C14H16N2O6 (P-1): calculated and measured properties

Volume
- calculated, PET-MAD-S 1.6+D3(BJ) (machine-learned potential): 8.517 Å³/atom
- calculated, rVV10: 8.54 Å³/atom
- calculated, r²SCAN+D3(BJ): 8.512 Å³/atom
- calculated, HSE06+D3(BJ): 8.858 Å³/atom
- calculated, r²SCAN+D3(BJ)-ATM: 8.6 Å³/atom
- calculated, SCAN+rVV10: 8.188 Å³/atom
- experiment: 9.51 Å³/atom (298 K, diffraction)